Computed values

* MnB4 in P21/c: HSE06 formation energy per atom -0.01 eV per atom
* karrooite (MgTi2O5) in Cmcm: r2SCAN+D3 unit-cell parameter a 3.722 Å, lattice parameter b 9.695 Å, lattice constant c 9.974 Å; vs expt.: a = 3.739, b = 9.719, c = 10.016 Å (powder XRD, on the paper's own axes)
* double perovskite Ba2MgO6W: PBE0 (remark: the highest of several) longitudinal-optical (LO) phonon frequency at the Brillouin zone center 715 cm⁻¹
* chalcopyrite CuGaS2 in I-42d, no. 122: r2SCAN unit-cell parameter a 5.319 Å, lattice constant c 10.513 Å; vs expt.: a = 5.36, c = 10.49 Å (tetragonal)
* chalcopyrite GeP2Zn: OFR2 calculated minimum direct band gap 1.43 eV; vs expt.: smallest direct gap = 2.39 eV (300 K, reflectance spectra)
* B2Tb in P6/mmm, no. 191: HSE06 unit-cell parameter a 3.297 Å, lattice constant c 3.885 Å; vs expt.: a = 3.28, c = 3.86 Å (hexagonal)
* alpha-P4S3 in Pnma, no. 62: r2SCAN calculated energy gap 2.90 eV
* YAlO3 in Pnma: HSE06+D3 calculated energy gap 7.49 eV